DFT results

rhombohedral Al4SSb4Zn (R3m) by HSE06 -> computed band gap 1.1 eV
Z-phase CrNTa (P4/nmm), under biaxial strain of +0.75% in the (001) plane by r²SCAN+rVV10 -> computed band gap 0.0 eV
monoclinic AgCuGa2STe3 (Cm) by PBEsol -> computed band gap 0.0 eV
trigonal N5Ta2V2Zr (P3m1), same cell size and shape as Ta2NbV2N5 by r²SCAN+SOC -> computed band gap 0.0 eV
cubic BaMgSr2 (Fm-3m) by HSE06 -> computed band gap 0.0 eV
cubic O6Ra2SnZr (Fm-3m) by r²SCAN -> computed band gap 4.4 eV
Sr6AsN (C2/m), -2% uniaxial strain along [100] by TASK -> computed band gap 0.0 eV
tetragonal AgC2Na (P4/mmm) by DD-r²SCANH -> computed band gap 3.0 eV
rhombohedral AuLa2 (R-3m), same cell size and shape as La2Rh by PBEsol (remark: doubtful: it relaxed to a cell whose proportions differ from the given one's by over 8%) -> computed band gap 0.0 eV
tetragonal Mg3Te5Zn2 (I-4m2), under uniaxial strain of +2.25% in the [001] direction, other dimensions fixed by r²SCAN -> computed band gap 2.2 eV
Ta2Ru2CN (Pm) by HSE06 -> computed band gap 0.0 eV
lonsdaleite (C) (P63/mmc) by HSEsol -> computed band gap 4.2 eV [observed: C (diamond, Fd-3m): band gap = 5.47 eV (300 K)]
RbSnInBr4Cl2 (C2) by r²SCANh -> computed band gap 3.1 eV
monoclinic As3Au4Ba2Ca2P (Cm), at p = 1 GPa by HSE06 -> computed band gap 0.0 eV
tetragonal BaCu2InSn (I-4m2) by r²SCAN+SOC -> computed band gap 0.0 eV
monoclinic MgNiPt2 (C2/m) by PBEsol+DMFT -> computed band gap 0.0 eV
orthorhombic AgC4N4Pd (Cmcm) by rVV10 -> computed band gap 0.0 eV
CoRu7 (Fm-3m) by HISS -> computed band gap 0.0 eV
rhombohedral BeHg2Te4Zn (R3m) by TASK -> computed band gap 0.7 eV
tetragonal BeO (I4/m) by GW (G₀W₀@HSE06) -> computed band gap 9.7 eV [observed: BeO (wurtzite, P63mc): band gap = 10.6 eV]
rhombohedral SiZr5 (R32), same cell size and shape as Ti5Si by HSE06 -> computed band gap 0.0 eV
orthorhombic O8SiSn3 (Cmmm) by LAK -> computed band gap 2.3 eV
monoclinic GePdSe4 (P2/m) by HSE06+D3(BJ) -> computed band gap 0.0 eV
orthorhombic Ru2TaW3 (Cmm2) by HISS -> computed band gap 0.0 eV